First-principles data

Within r²SCAN+rVV10, potassium gold selenide (KAuSe2) [P4/mbm] is found to have a K0 of 28 GPa.

TiVSiO5 [C2/c] was studied in r²SCAN+U, where its K0 equals 185 GPa.

In the lab, MgSiO3 (akimotoite) shows a bulk modulus of 212 GPa (adiabatic). MgSiO3 [P-1] was studied in r²SCAN, where its K0 equals 136 GPa.

Experiment gives Bi2Se3 (rhombohedral tetradymite, R-3m) a bulk modulus of 53 GPa (300 K, high-pressure powder XRD). bismuth selenide (Bi2Se3) [P21/c] was studied in r²SCAN+rVV10, where its K0 equals 33 GPa.

Within r²SCAN+U, silver chromium oxide (AgCrO4) [P4/n] is found to have a K0 of 15 GPa.

Within r²SCAN+rVV10, VSCl [F-43m] is found to have a K0 of 45 GPa.

Sr2NiPd3 [R-3m] was studied in r²SCAN, where its K0 equals 89 GPa.

intermetallic MnFe3Al8 [P42/mnm] was studied in PBEsol, where its K0 equals 154 GPa.

ZnMo3O7 [R3] was studied in r²SCAN, where its K0 equals 147 GPa.

Within r²SCAN+U, AgMo3O6(PO4)2 [P21/m] is found to have a K0 of 65 GPa.

Within r²SCAN+U, strontium calcium chromium oxide (SrCa2Cr2O7) [Cmcm] is found to have a K0 of 164 GPa.

Ti4SiAs3 [P-6m2] was studied in r²SCAN, where its K0 equals 126 GPa.